DFT results

With LDA, we obtain for beta-BeO (+0.5% (001) biaxial strain) a theoretical E_g of 7.14 eV. In experiments on unstrained BeO (wurtzite, P63mc), the band gap is 10.6 eV.
Calculations on Pb3SeTe2 (#164) with vdW-DF3-opt2 yield an E_f of -0.45 eV atom⁻¹.
With WC, we obtain for L10 CoNi (Cmmm starting structure) (remark: doubtful: it includes the strain energy of another functional's geometry) an E_f of 0.00 eV atom⁻¹.
Calculations on La3NbO7 (Cmcm) (+1.6% uniaxial strain along [010]) with MACE-MPA-0 (machine-learned potential) yield a cell volume per atom of 15.4 Å³ per atom. In the lab, unstrained La3NbO7 (Cmcm) shows a volume of 15.01 Å³/atom (diffraction).
With HSE06, we obtain for Zr2Nb3CrN6 (P3m1) (no spin) a N(E) within ~0.4 eV of E_F of 0.365 states/eV per atom.
With r2SCAN, we obtain for ordered In0.5Al1.5SeTe2 (#44) a cell volume per atom of 25.7 Å³ per atom.
Calculations on the lanthanum silver gold germanide La4AgAuGe4 (#8) (using the La4AgAuSi4 cell parameters) with PBEsol yield a mean nearest-neighbor separation of 2.766 Å and an average distance from the Ge site to the atoms in its nearest-neighbour shell of 2.548 Å.
Calculations on Pd8AuGe2 (C2/m) with SOGGA (remark: doubtful: it includes the strain energy of another functional's geometry) yield an E_f of -0.34 eV atom⁻¹.
With HSE06, we obtain for C5H12Cl2N2Pd (#19) (under an applied pressure of 3 GPa) an electron band mass of 4.80 m_e.
With r2SCAN, we obtain for intermetallic RhAg3Cu4 (#25) a N(E) within ~0.2 eV of E_F of 0.439 states/eV per atom.
With PBEsol, we obtain for intermetallic V4Pt3Co (#123) a cell volume per atom of 13.5 Å³ per atom.
Calculations on intermetallic Lu5FeAg4 (#123) with HSE06 yield a magnetic moment of 0.30 μ_B/atom.
With rVV10, we obtain for C5H4N2O3S2 (#2) (under an applied pressure of 4 GPa) (remark: doubtful: the cell isn't fully relaxed) a direction-averaged hole mass m_h (harmonic mean) of 1.510 m_e.
With SevenNet-l3i5 (machine-learned potential), we obtain for intermetallic VRu7 (#187) a bulk modulus B_0 of 314 GPa.
Calculations on ordered Mg0.25Cd0.25Zn0.5Se (#121) with HSE06 yield an electron band mass of 0.15 m_e.
Calculations on ordered Mg0.25Hg0.25Zn0.5O (#121) with PBEsol yield a cell volume per atom of 13.0 Å³ per atom.
Calculations on In4N2AsSb (Pmm2) with PET-OMAD-S (machine-learned potential) yield a softest optical mode frequency at q = 0 (negative if unstable) of 48.79 1/cm.
Calculations on Zr4NbC3N2 (#166) with PBEsol yield an E_f of -1.33 eV atom⁻¹.
With PBE0, we obtain for Cd5HgS5Te (#156) (under an applied pressure of 8 GPa) (remark: doubtful: the result may owe much to the strain of another method's geometry) a theoretical E_g of 1.19 eV.
With GFN1-xTB (tight binding), we obtain for ZrNbSe4 (P2/m) (+3% uniaxial strain along [001]) (remark: doubtful: it relaxed to a cell whose proportions differ from the given one's by over 8%) a N(E) within ~0.2 eV of E_F of 1.265 states/eV per atom, an elastic strain energy of 3.774 meV/atom and a σ (uniaxial, tension positive) of 1.839 GPa.
Calculations on the lithium copper chromium telluride Li2Cu2CrTe4 (#12) with PBEsol yield an E_f of -0.35 eV atom⁻¹.
Calculations on V (P63/mmc) with r2SCAN yield a N(E) within ~0.2 eV of E_F of 1.436 states/eV per atom and an average electron speed at the Fermi level of 2.575 10⁵ m/s.
Calculations on intermetallic Ti4FeCo3 (#139) (I4/mmm ordering, 50% unlike pairs) with PBEsol yield a cell volume per atom of 12.6 Å³ per atom.
With r2SCAN, we obtain for intermetallic Ni3AuSn2 (#156) a N(E) within ~0.4 eV of E_F of 0.631 states/eV per atom.